DFT results

Q: What does DFT (PBEsol) give for BaAgSi6 (P4/mmm)?
A: The bulk modulus is 77 GPa.

Task: estimate the HSE06 hybrid DFT result for AuCoS2 (P63/mmc).
Answer: calculated band gap 1.23 eV

Task: estimate the TM result for Ru2Pt4CoCu (C222).
Answer: density of states within about 0.2 eV of the Fermi level 1.043 states/eV per atom, spin polarisation near the Fermi level -7.67 % and largest spin moment on one atom 1.774 μB

Task: estimate the r²SCAN+rVV10 result for KLaHf2O6 (Amm2).
Answer: electron effective mass 0.65 m_e

Task: estimate the r2SCAN meta-GGA result for Hf4Pt2In5 (P2/m).
Answer: formation energy -0.57 eV/atom

Q: What does rev-vdW-DF2 give for bismuthinite (bismuth sulfide) (+3% equibiaxial strain in (100), other strain components zero)?
A: The calculated band gap is 1.26 eV.
Experiment gives unstrained Bi2S3 (orthorhombic, Pnma) a band gap of 1.3 eV.

Task: estimate the r2SCAN meta-GGA result for Cd2SnS3 (Immm).
Answer: formation energy -0.62 eV/atom

Task: estimate the DFT-LDA result for Nb2Co4Si3 (P-3m1) (using the Nb2Co4Al3 cell parameters) (remark: doubtful: this method may have relaxed the cell to another structure than the given one).
Answer: density of states within about 0.2 eV of the Fermi level 1.030 states/eV per atom, spin polarisation near the Fermi level -12.36 %, largest spin moment on one atom 0.393 μB, magnetocrystalline anisotropy (positive for an easy axis) -0.005 meV/atom, magnetocrystalline anisotropy per volume (positive for an easy axis) -0.066 MJ/m³ and orbital moment of the most magnetic element 0.016 μB

Q: What does DFT (PBEsol) give for Sr2Ti3O8 (C2/m)?
A: The volume is 13.2 Å³/atom.

Task: estimate the r2SCAN meta-GGA result for Mg3Zn2S2Te3 (Imm2).
Answer: formation energy -1.01 eV/atom

Task: estimate the r²SCAN+SOC result for Ti2InAl (P4/mmm).
Answer: formation energy -0.36 eV/atom

Q: What does DFT-LDA give for TaZrAl4 (F-43m)?
A: The density of states within about 0.2 eV of the Fermi level is 0.419 states/eV per atom.